Computed values

DD-PBE0 on r2SCAN+rVV10 geometries run on rutile cell of 8 TiO2 formula units with substitution of 2 Sc for Ti and 2 F for O, lowest arrangement found, stress-free, space group P1 (remark: not checked against measurements) finished: calculated band gap Eg = 3.8 eV
HSE06 on r2SCAN+rVV10 geometries run on Gd-doped layered hexagonal GaN (8.33% of cation sites, layers held flat), clamped to the wurtzite phase's (0001) plane at +2% biaxial strain, one quasi-random Ga44Gd4N48 cell (remark: this method missed its lab check; 4f levels left out) finished: calculated band gap Eg (counting any defect levels) = 2.7 eV
G0W0@r2SCAN on r2SCAN+rVV10 geometries run on ZnO (wurtzite, P6_3mc), stress-free (remark: the same calculation in HSE06 missed its lab check; an electronic state is unsure) finished: calculated band gap Eg = 3.1 eV
DFT-PBEsol run on antipolar orthorhombic (Pbca) Hf0.5Zr0.5O2 with Ge on 6.25% of the cation sites, clamped to the polar phase's (111) plane at -2% biaxial strain, in its own lowest orientation, one quasi-random Hf15Zr15Ge2O64 cell (remark: not checked against measurements) finished: calculated band gap Eg (counting any defect levels) = 3.5 eV
DFT-HSE06 run on sodium- and yttrium-codoped wurtzite ZnO, with 8.33% and 8.33% of cation sites occupied, respectively, stress-free, one quasi-random Zn40Na4Y4O48 cell (remark: this method missed its lab check) finished: calculated band gap Eg (counting any defect levels) = 2.6 eV
HSE06 on r2SCAN+rVV10 geometries run on polar orthorhombic Hf0.5Zr0.5O2 (space group 29) with cation-site Sc at 6.25% and compensating O vacancies on 1.56% of the O sublattice, (001) film at +1% biaxial strain, one quasi-random Hf15Zr15Sc2O63 cell, lowest unconstrained path found for polarization reversal in 32 formula units finished: calculated band gap Eg (at the transition state) = 5.1 eV
HSE06 on r2SCAN+rVV10 geometries run on Mg-doped antipolar orthorhombic Pbca Hf0.5Zr0.5O2 with 9.38% Mg on the cation sites and 4.69% charge-compensating O vacancies on the O sites, stress-free, one quasi-random Zr15Hf14Mg3O61 cell (remark: not checked against measurements) finished: calculated band gap Eg (counting any defect levels) = 5.2 eV
HSE06 on r2SCAN+rVV10 geometries run on barium-doped Hf0.5Zr0.5O2, monoclinic P21/c polymorph, 6.25% cation-site substitution, 3.12% of O sites vacant as compensation, clamped to the polar phase's (001) plane at -2% biaxial strain, in its own lowest orientation, one quasi-random Hf15Zr15Ba2O62 cell (remark: not checked against measurements) finished: calculated band gap Eg (counting any defect levels) = 5.4 eV
DFT-PBEsol run on polar orthorhombic Hf0.5Zr0.5O2 (space group 29) with cation-site La at 6.25% and compensating O vacancies on 1.56% of the O sublattice, (111) film at +1% biaxial strain, one quasi-random Hf15Zr15La2O63 cell (remark: not checked against measurements) finished: calculated band gap Eg (counting any defect levels) = 3.5 eV
HSE06 on r2SCAN+rVV10 geometries run on BaZrO3 [I4/mcm] (remark: its symmetry isn't settled) finished: calculated band gap Eg = 4.8 eV [experiment: BaZrO3 (Pm-3m): band gap = 4.97 eV (powder, 295 K, diffuse reflectance)]
HSE06 on r2SCAN+rVV10 geometries run on Pca2_1 ZrO2:(Y,Ce) with 12.5% Y and 6.25% Ce on the cation sublattice and 3.12% charge-compensating V_O on the O sublattice, stress-free, one quasi-random Zr26Y4Ce2O62 cell (remark: not checked against measurements; the polar phase is strongly distorted) finished: calculated band gap Eg (counting any defect levels) = 3.6 eV
r2SCAN+rVV10 run on Ca+Hf co-substituted rocksalt AlN (cation-site fractions: 4.17% Ca, 4.17% Hf), stress-free, one quasi-random Al44Ca2Hf2N48 cell (remark: the same calculation in HSE06 missed its lab check) finished: calculated band gap Eg (counting any defect levels) = 3.4 eV
HSE06 on r2SCAN+rVV10 geometries run on Sc-doped layered hexagonal GaN (16.7% of cation sites, layers held flat), clamped to the wurtzite phase's (0001) plane at 0% biaxial strain, one quasi-random Ga40Sc8N48 cell (remark: this method missed its lab check) finished: calculated band gap Eg (counting any defect levels) = 3.2 eV
DFT-HSE06 run on wurtzite AlN with Y on 33.3% of the cation sites, stress-free, one quasi-random Al32Y16N48 cell (remark: this method missed its lab check) finished: calculated band gap Eg (counting any defect levels) = 3.9 eV
HSE06 on r2SCAN+rVV10 geometries run on wurtzite Al0.75Sc0.25N with Ga on 8.33% of the cation sites, (0001) film at 0% biaxial strain, one quasi-random Al32Sc12Ga4N48 cell, lowest unconstrained path found for polarization reversal in 48 formula units finished: calculated band gap Eg (at the transition state) = 4.1 eV
HSE06 on r2SCAN+rVV10 geometries run on wurtzite-type AlN with La substituting 25% of the cations in c-axis-oriented columns, stress-free, Al36La12N48 cell, lowest unconstrained path found for polarization reversal in 48 formula units finished: calculated band gap Eg (at the transition state) = 3.0 eV
DFT-r2SCAN run on charge-compensated Sr-doped tetragonal ZrO2 (P42/nmc) with Sr on 3.12% of cation sites and vacancies on 1.56% of O sites, clamped to the polar phase's (111) plane at +3% biaxial strain, in its own lowest orientation, one quasi-random Zr31SrO63 cell (remark: not checked against measurements; the tetragonal cell is distorted, and is tetragonal only on average) finished: calculated band gap Eg (counting any defect levels) = 4.2 eV
DFT (LDA) run on zincblende ZnO with 4.17% Sc and 2.08% charge-compensating vacancies on the cation sublattice, stress-free, one quasi-random Zn45Sc2O48 cell (remark: the same calculation in HSE06 missed its lab check) finished: calculated band gap Eg (counting any defect levels) = 0.8 eV
DD-PBE0 on r2SCAN+rVV10 geometries run on Ge-doped rutile TiO2 (1 Ge replacing Ti in 8 formula units), (101) film clamped to the lattice of MoO2, space group P1 (remark: not checked against measurements) finished: calculated band gap Eg = 3.5 eV
HSE06 on r2SCAN+rVV10 geometries run on monoclinic HfO2 of space group P21/c doped with Gd (12.5% of cation sites) and Ti (6.25% of cation sites), compensated by vacancies on 3.12% of O sites, stress-free, one quasi-random Hf26Gd4Ti2O62 cell (remark: not checked against measurements; 4f levels left out) finished: calculated band gap Eg (counting any defect levels) = 4.5 eV
DFT-PBEsol run on charge-compensated Mg-doped tetragonal ZrO2 (P42/nmc) with Mg on 6.25% of cation sites and vacancies on 3.12% of O sites, stress-free, one quasi-random Zr30Mg2O62 cell (remark: not checked against measurements) finished: calculated band gap Eg (counting any defect levels) = 4.0 eV
HSE06 on r2SCAN+rVV10 geometries run on polar orthorhombic (Pca21) Hf0.5Zr0.5O2 with Mg on 3.12% of the cation sites and compensating vacancies on 1.56% of the O sites, (001) film at 0% biaxial strain, one quasi-random Zr16Hf15MgO63 cell, uniform polarization reversal with the polar and spacer layers swapping roles finished: calculated band gap Eg (at the transition state) = 5.6 eV
DFT-HSE06 run on tetragonal (P42/nmc) Hf0.5Zr0.5O2 doped with Si on 6.25% of the cation sites, plus uncompensated vacancies on 1.56% of the O sites, stress-free, one quasi-random Hf15Zr15Si2O63 cell (remark: not checked against measurements; the tetragonal cell is distorted, and is tetragonal only on average) finished: calculated band gap Eg (counting any defect levels) = 2.2 eV
DFT-PBEsol run on layered hexagonal phase of AlN containing magnesium at 8.33% and titanium at 8.33% of the cation sites, constrained to stay flat, clamped to the wurtzite phase's (0001) plane at 0% biaxial strain, one quasi-random Al40Mg4Ti4N48 cell (remark: the same calculation in HSE06 missed its lab check) finished: calculated band gap Eg (counting any defect levels) = 1.0 eV
HSE06 on r2SCAN+rVV10 geometries run on orthorhombic Pca2₁ ZrO2, (001) film at +1% biaxial strain, uniform polarization reversal with the polar and spacer layers swapping roles finished: calculated band gap Eg (at the transition state) = 5.8 eV
HSE06 on r2SCAN+rVV10 geometries run on anatase-structured TiO2, (100) film at 0% biaxial strain, space group I41/amd (remark: not checked against measurements) finished: calculated band gap Eg = 3.7 eV
HSE06 on r2SCAN+rVV10 geometries run on orthorhombic Pca2₁ HfO2, (101) film at -2% biaxial strain, lowest unconstrained path found for polarization reversal in 32 formula units (remark: the saddle is unconfirmed) finished: calculated band gap Eg (at the transition state) = 6.3 eV
HSE06 on r2SCAN+rVV10 geometries run on In-substituted wurtzite Al0.83Sc0.17N (16.7% cation-site substitution), stress-free, one quasi-random Al32Sc8In8N48 cell, uniform polarization reversal through the layered hexagonal structure finished: calculated band gap Eg (at the transition state) = 3.2 eV
HSE06 on r2SCAN+rVV10 geometries run on polar orthorhombic (Pca21) HfO2 with Sc on 12.5% of the cation sites and compensating vacancies on 3.12% of the O sites, (111) film at 0% biaxial strain, one quasi-random Hf28Sc4O62 cell (remark: not checked against measurements) finished: calculated band gap Eg (counting any defect levels) = 5.4 eV
DFT-PBEsol run on rutile TiO2/GeO2 (101) superlattice, 1 and 1 cation planes in turn, stress-free, space group P21/c (remark: not checked against measurements) finished: calculated band gap Eg = 1.5 eV
HSE06 on r2SCAN+rVV10 geometries run on wurtzite Ga0.75Sc0.25N with compensating vacancies on 2.08% of the cation sites and compensating vacancies on 2.08% of the N sites, stress-free, one quasi-random Ga35Sc12N47 cell, uniform polarization reversal through the layered hexagonal structure finished: calculated band gap Eg (at the transition state) = 1.7 eV
HSE06 on r2SCAN+rVV10 geometries run on TiO2 in the α-PbO2 structure with 2 Ti replaced by Al and 1 oxygen vacancy in a cell of 12 formula units, one quasi-random cell, stress-free, space group P1 (remark: not checked against measurements; the α-PbO2-type cell's phonons weren't tested) finished: calculated band gap Eg = 4.3 eV